Computed values

DFT (PBEsol) gives Ag substituting for Au in δ-AuSn (space group P63/mmc) (4.17% Ag) (remark: doubtful) a density of states N(E) averaged over approximately E_F ± 0.4 eV of 0.426 states/eV per atom.

DFT (r2SCAN) gives a (11-20) slab of ScPtSn (space group P6_3mc) (9.0 Å film) an E_surf of 1.43 J/m².

GFN1-xTB (tight binding) predicts that the neutral silicon vacancy (V_Si) (site 2 of 4) in Ge5Si4C (space group Imm2) (50-atom cell) has a density of states N(E) averaged over approximately E_F ± 0.4 eV of 0.146 states/eV per atom.

r²SCAN+rVV10 predicts that an atomically thin sheet of SbSe2 (space group P-3m1) (1 layer) has a WF of 5.41 eV.

DFT (PBEsol) predicts that Au substituting for Mg in MgHg2Zn2Te5 (space group I-4m2) (1 in 5) has a calculated largest spacing between adjacent energy levels near the Fermi level of 0.260 eV and a calculated energy separation between the highest filled and lowest empty states of 0.000 eV.

Experiment gives Cs3NaMo2O8 (P-3m1) a = 6.344, c = 8.219 Å (powder, 295 K, X-ray diffraction). DFT (r2SCAN) predicts that glaserite-type Cs3NaMo2O8 has a lattice parameter a of 6.338 angstrom and a cell parameter along the c axis of 8.239 angstrom.

DFT (r2SCAN) predicts that the (010) surface of Sc3As2 (space group Pnma) (5.8 Å film) has an average nearest-neighbor distance of 2.711 angstrom, a film thickness measured between the outermost atomic centers of 4.029 angstrom and a minimum nearest-neighbour distance of 2.687 angstrom.

HSE12s predicts that Fe5Pd (space group P2/m) has a calculated energy gap of 0.00 eV.

AM05 gives N substituting for O (next to 2 Ca and 2 Hf) in orthorhombic CaHfO3 (space group Pnma) (1 in 24) a total spin magnetic moment of the cell of 1 Bohr magnetons and a highest spin magnetic moment among all atomic sites of 0.770 Bohr magnetons.

DFT (r2SCAN) predicts that a neutral Sc-on-Ga antisite in Sc5Ga2Sn (space group Fmmm) (32-atom cell, from the pure elements) has an E_f of 3.13 eV.

r²SCAN+rVV10 predicts that Cl substituting for As in zinc-blende InAs (space group F-43m) (1 in 16) (remark: doubtful) has a substitutional energy of 0.94 eV.

DFT (r2SCAN) predicts that Zr substituting for Ti in Ti2WNi (space group Fm-3m) (1 in 16) has a lattice parameter a of 6.173 angstrom, an avg. dopant–NN distance (8 neighbors) of 2.722 angstrom and a relative change in mean atomic volume of 1.327 %.

DFT (PBEsol) predicts that the (100) surface of Rb2NiH4 (space group I4/mmm) (11.7 Å film) has a calculated energy gap of 1.26 eV.

HSE03 predicts that SnGe6 (space group Imm2) has a density of states N(E) averaged over approximately E_F ± 0.4 eV of 0.022 states/eV per atom.

PBEsol+DMFT predicts that MgMnC2O6 (space group R-3) has a highest long-lived on-site d-electron moment in the paramagnetic (PM) phase of 4.867 Bohr magnetons and a largest instantaneous d-shell moment m_inst of 4.880 Bohr magnetons.

BEEF-vdW gives a tantalum-for-scandium substitution (Ta_Sc) in ScZnGaAl (space group Pmmm) (1 in 8) a density of states N(E) averaged over approximately E_F ± 0.4 eV of 0.312 states/eV per atom.